Computed values

cubic boron nitride (110) surface, d_slab = 14.0 Å; PBEsol; theoretical smallest direct gap 2.900 eV; vs lab value: BN (hexagonal layered, P63/mmc): smallest direct gap 6.36 eV (film, 300 K, photocurrent excitation spectroscopy)
orthorhombic ordered In0.5Ga0.5N (010) surface [Pmc21, no. 26], d_slab = 11.8 Å; PBE; theoretical smallest direct gap 0.471 eV; vs lab value: In0.5Ga0.5N (alloy, wurtzite, P63mc): band gap 1.75 eV (film, 295 K, optical absorption)